Computed values

We ran SevenNet-0 (machine-learned potential) on a P_O center (3-fold site) in O4SiSn (Cmmm, #65) (1 in 16) and found that its energy of substitution is 5.7 eV. We ran GGA-PBE on Ge8Pb2Si3Sn (Cm, #8) and found that its formation energy is 0.1 eV per atom. When SSe3W2 (P21/m, #11) is calculated with PBE+D3(BJ), the average volume per atom is 19 Å³ per atom. We ran GGA-PBEsol on Au substituting for Cd (site 2 of 2) in MgCd4O5 (C2/m) (1 in 12) and found that its energy of substitution is 3.2 eV. When O2Ti(10-11) (P3121, #152) (7.8 Å film) is calculated with GGA-PBE, the surface energy σ is 0.3 J m-2. As measured, O2Ti (rutile, P42/mnm) has a mean surface energy of 2.2 J/m² (surface enthalpy). We ran r²SCAN on a sheet of 4Hc-TaSe2 (P63mc) (2 layers) and found that its WF is 5.6 eV. Experimentally, TaSe2 (P63/mmc) has a work function of 5.5 eV (film, 4 layers, in-situ ultraviolet photoemission). We ran GGA-PBE on beta-GaN(110) (6.4 Å film) and found that its ionization potential (IP) is 5.8 eV. In the lab, GaN (P63mc) shows an ionisation energy of 7.5 eV (p-type; sum of electron affinity and band gap). We ran GGA-PBEsol on the (110) surface of RhNiAl2 (P4/mmm) (4.2 Å film) and found that its DOS within ~0.2 eV of EF is 0.568 states/eV per atom. We ran LDA on CSZr2 MAX phase and found that its DOS within ~0.4 eV of EF is 0.232 states/eV per atom. We ran GGA-PBE on Ni(001) (Fm-3m, #225) (19.3 Å film) and found that its DOS within ~0.2 eV of EF is 1.728 states/eV per atom, its spin polarization around the Fermi energy is -80.59 % and its maximum local spin moment is 0.721 Bohr magnetons. We ran PET-OMAD-S (machine-learned potential) on GaIn2P3(100) (I-4m2, #119) (6.1 Å film) and found that its surface energy σ is 0.8 J m-2. When the (010) surface of Ag2GeS3 (Cmc21) (3.5 Å film) is calculated with GGA-PBEsol (remark: doubtful: it includes the strain energy of another functional's geometry), the surface energy σ is 0.3 J m-2. We ran GGA-PBEsol on CN2Ti3 (P-3m1, #164) and found that its DOS within ~0.4 eV of EF is 0.344 states/eV per atom. We ran PBE+D3(BJ) on a 2D sheet of beta-O5V2 (P21/m, #11) (2 layers) and found that its average nearest-neighbor distance is 1.705 angstrom, its height difference Δz between the highest and lowest atoms is 14.40 angstrom and its average interlayer spacing is 7.312 angstrom. When NbO4Ti(100) (I-4m2, #119) (3.9 Å film) is calculated with GGA-PBEsol, the DOS within ~0.2 eV of EF is 0.376 states/eV per atom and the maximum local spin moment is 0.000 Bohr magnetons. We ran GGA-PBEsol on a neutral v_O center (next to 1 Ti) in Ba2O6TiZr (P4mm, #99) (30-atom cell) (remark: doubtful: the moment doesn't fit the electron count, so bands are partly filled on this k-mesh) and found that its total spin magnetic moment of the cell is 1.538 Bohr magnetons and its maximum local spin moment is 0.230 Bohr magnetons. When an As_Si center (site 5 of 5) in Ge3Si5 (R3m, #160) (20% As) is calculated with GFN1-xTB (tight binding), the theoretical occupied-unoccupied gap is 0.000 eV. We ran r²SCAN on BeCd2Te3 (Imm2) and found that its average volume per atom is 31 Å³ per atom. When C2SiZr(010) (Pmc21, #26) (18.7 Å film) is calculated with GGA-PBE (remark: doubtful: the average over energy may be far from the value at the Fermi level itself, and can even change the other way), the DOS within ~0.2 eV of EF is 0.037 states/eV per atom. We ran GGA-PBE on AlAsIn3P2Sb (Pmm2, #25) (remark: doubtful) and found that its Voigt–Reuss–Hill shear modulus is 28.24 GPa, its Young's modulus (Voigt–Reuss–Hill average) is 71.92 GPa, its Poisson's ratio (Hill) is 0.273, its Vickers hardness predicted by an empirical model is 4.265 GPa, its speed of sound (longitudinal, polycrystalline) is 4.387 km/s and its transverse wave speed cT in a polycrystalline solid is 2.451 km/s. When O4RuV(100) (Cmmm, #65) (13.0 Å film) is calculated with GGA-PBE, the WF is 5.4 eV. When BiS4V (P-6m2, #187) is calculated with BLYP, the DOS within ~0.4 eV of EF is 0.693 states/eV per atom, the spin polarization around the Fermi energy is -9.10 % and the maximum local spin moment is 0.790 Bohr magnetons. When B1 AlN(110) (7.2 Å film) is calculated with GGA-PBEsol, the conduction band minimum below the vacuum level is 3.8 eV. Measurements on AlN (wurtzite, P63mc) find an electron affinity of 1.9 eV (298 K). We ran rigid-ion Morse (force field) on GeO4Si (Pnc2, #30) and found that its average volume per atom is 9 Å³ per atom. We ran Stillinger-Weber (force field) on 15R-SZn and found that its average volume per atom is 20 Å³ per atom. In experiments on it, the volume is 19.85 Å³/atom (15-layer polytype, diffraction). We ran HSE06@PBE on a 2D sheet of MoSSe (P63mc, #186) (1 layer) (remark: doubtful) and found that its ionization potential (IP) is 6.2 eV. When a neutral Si_Ge center (site 2 of 4) in Ge4Si3Sn (Cm, #8) (32-atom cell, from the pure elements) is calculated with MACE-MPA-0 (machine-learned potential), the ΔEf is 0.0 eV. When a sheet of WReS4 (C2/m) (1 layer) is calculated with r2SCAN+D3(BJ), the WF is 4.4 eV. We ran r²SCAN on a N_O center (site 5 of 6) in O8Si2TiZr (Pm, #6) (6.25% N) and found that its total spin magnetic moment of the cell is 1 Bohr magnetons and its maximum local spin moment is 0.577 Bohr magnetons. When Na2LiBi3S6 (C2/m) is calculated with PET-OMat-S (machine-learned potential), the bulk modulus B is 41 GPa. We ran GGA-PBEsol on Pt2SiSn(100) (Pmn21, #31) (3.6 Å film) and found that its theoretical bandgap energy is 0.0 eV. We ran GGA-PBE on GeNiTi(010) (Pnma, #62) (5.6 Å film) and found that its surface energy σ is 2.2 J m-2.